Calculated properties

Q: What does optB88-vdW give for GeCSi₆ in Cm ((100)-plane biaxial strain: -3.6%, cell clamped out of plane)?
A: The density of states N(E) averaged over approximately EF ± 0.2 eV is 0.102 states/eV per atom, the strain energy is 34.88 meV/atom and the average in-plane normal stress (+ tensile, − compressive) is -8.772 GPa.

Q: What does PET-MAD-S 1.6 (machine-learned potential) give for Ti₄Si₃Ge in P2/m (uniaxial strain ∥ [100]: +1.5%)?
A: The cell volume per atom is 14.9 Å³/atom.

Q: What does DFT-PBEsol give for cubic Ag₂O (remark: without LO-TO splitting)?
A: The highest Γ-point phonon frequency is 564 cm^-1.
In experiments on it, the highest zone-centre phonon is 540 cm⁻¹ (powder, 300 K, far-infrared absorption).

Q: What does DFT-PBE give for SnSi₃Ge₄ in I2₁2₁2₁?
A: The formation energy per atom is 0.06 eV per atom.

Q: What does MACE-MPA-0 (machine-learned potential) give for body-centered cubic Ag₃PO₄?
A: The formation energy per atom is -1.21 eV per atom.
In the lab, Ag3PO4 (P-43n) shows a formation enthalpy of -1005 kJ/mol (298 K).

Q: What does DFT (r2SCAN) give for Ga₆SbBi₅ in Pmm2 (uniaxial [100] strain of +2.4%, laterally clamped)?
A: The mean nearest-neighbour distance is 2.738 angstrom, the minimum distance from Bi to its nearest neighbors is 2.756 angstrom and the distance from bismuth to the furthest atom in its first coordination sphere is 2.775 angstrom.

Q: What does DFT-PBEsol give for Ba2LaNbO6 in C2/m?
A: The conduction-band effective mass is 0.78 mₑ.

Task: estimate the MACE-MPA-0+D3(BJ) (machine-learned potential) result for InGaSSe in P3m1 (+3.6% biaxial strain in the (0001) plane).
Answer: cell volume per atom 27.4 Å³/atom

Q: What does DFT (LDA) give for LaYO₃ in P-3m1 ((0001)-plane biaxial strain: +3.6%, cell clamped out of plane) (remark: without LO-TO splitting)?
A: The highest Γ-point phonon frequency is 537 cm^-1.

Q: What does revPBE give for Ba₂TiSnO₆ in Pmm2 (P = 6 GPa) (remark: doubtful)?
A: The harmonic average of the effective mass of holes over crystal directions is 1.121 mₑ.

Task: estimate the DFT-PBE result for Li₆LaYSb₄ in P2/m (constrained to the Li₆LaYBi₄ lattice).
Answer: mean nearest-neighbour distance 2.900 angstrom and average Sb-site bond length (10 nearest neighbors) 3.114 angstrom

Q: What does DFT-PBE give for sulvanite Cu₃NbS₄ in P-43m (constrained to the Cu₃VS₄ lattice)?
A: The static dielectric constant κ is 7.0.